Sr2Ta2O7 (space group Cmc21) was studied in GGA-PBEsol, where its mean atomic volume equals 14 Å³ per atom. In the lab, it shows a volume of 13.84 Å³/atom (diffraction).

Within PET-OMat-S (machine-learned potential), CeNiPb (space group P6_3/mmc) is found to have a mean atomic volume of 23 Å³ per atom.

C4N5S3 (space group P-1) (4 GPa) was studied in DFT-LDA, where its average DOS within approximately ±0.4 eV of the Fermi level equals 0.149 states/eV per atom.

Within r²SCAN, ReRh5Ni2 (space group I4/mmm) (4 GPa) is found to have a magnetic moment per atom of 0.2 μ_B/atom.

VCo4Ga3 (space group Cmcm) was studied in optPBE-vdW, where its average DOS within approximately ±0.4 eV of the Fermi level equals 0.744 states/eV per atom, its spin polarization P close to the Fermi level equals 29.59 % and its maximum local spin moment equals 0.530 Bohr magnetons.

Within GGA-PBEsol, LaY2Co4Ga2 (space group C2/m) is found to have an average DOS within approximately ±0.2 eV of the Fermi level of 0.912 states/eV per atom, a spin polarization P close to the Fermi level of -9.55 % and a maximum local spin moment of 0.480 Bohr magnetons.

HfZrMoTiO8 (space group P222) (uniaxial [010] strain of +0.8%) was studied in sX-LDA, where its computed band gap Eg equals 2.1 eV.

Within r²SCAN, PtAg3 (space group P6_3/mmc) (unrelaxed symmetry: Cmcm) is found to have a ρ_calc of 11.78 g/cc, an average nearest-neighbor distance ⟨dNN⟩ of 2.673 Å, a unit-cell parameter a of 4.546 Å, a cell length c of 8.173 Å and a shortest Pt–X distance (X any atom) of 2.625 Å.

Within rSCAN, Ni2Pd4Au3In3 (space group P3m1) (in the Ni2Pd4Cu3In3 lattice) is found to have an average DOS within approximately ±0.4 eV of the Fermi level of 0.468 states/eV per atom.

Pt3PdNi4 (space group Pmm2) was studied in MACE-MPA-0 (machine-learned potential), where its GH equals 69.43 GPa, its VRH Young's modulus equals 187.7 GPa, its Poisson's ratio (Hill) equals 0.352, its polycrystalline longitudinal sound velocity equals 4.607 km/s, its polycrystalline shear wave velocity equals 2.204 km/s and its elastic Debye temperature θD equals 310.2 K.

BaSnHf2O6 (space group Fm-3m) was studied in GGA-PBEsol, where its harmonic mean of the directional hole effective masses equals 0.869 m_0.

Within r²SCAN, CeSF (space group P4/nmm) is found to have an optical reflectivity at a wavelength of 589 nm of 18.00 %, a n(589 nm) of 2.472, an optical extinction coefficient at a wavelength of 589 nm of 0.058, a n(193 nm) of 2.740 and an optical extinction coefficient at a wavelength of 193 nm of 1.198. In experiments on it, the refractive index is 2.03 (at 589 nm, middle principal value).